Crystal	Symmetry	System	observed	Method	Remark	ε_∞
calcite-type magnesium carbonate	-	-	-	BLYP	-	2.72
scheelite-type NaIO4	I41/a	-	-	PBE0	-	2.72
spinel zinc gallium oxide	Fd-3m	on the r2SCAN+D4 structure	electronic permittivity 3.78 (single crystal, infrared ellipsometry)	r2SCAN meta-GGA	-	3.83
alpha-KNO3	Pnma	-	-	revPBE	-	1.93
Be2BO4H	Pbca	-	-	revPBE	-	2.56
diamond (carbon)	-	on the r2SCAN structure	electronic permittivity 5.76 (diamond)	r2SCAN with independent particles and r2SCAN's gap	-	5.70
NaBa4Sb3O12	Im-3m	on the r2SCAN+D4 structure	-	r2SCAN meta-GGA	-	3.98
fergusonite lanthanum orthoniobate	-	-	-	HSE06+D3	-	4.24
ilmenite NiTiO3	R-3	-	-	HSEsol	-	5.22
inverse spinel CuFe2O4	Imma	on the r2SCAN+U structure	-	PBEsol+U	on the structure from r²SCAN+U	7.51
ZnGd2BaO5	Pnma	-	-	HSEsol	-	4.15
BaTi5O11	P21/c	-	-	r2SCAN meta-GGA	-	5.41
niningerite (magnesium monosulfide)	-	on the r2SCAN structure	electronic permittivity 5.11 (rock-salt)	r2SCAN with independent particles and HSE06's gap	-	5.05
monoclinic gallium monotelluride	-	on the r2SCAN+rVV10 structure	electronic permittivity 6.2	r2SCAN+rVV10 with independent particles and HSE06's gap	-	8.94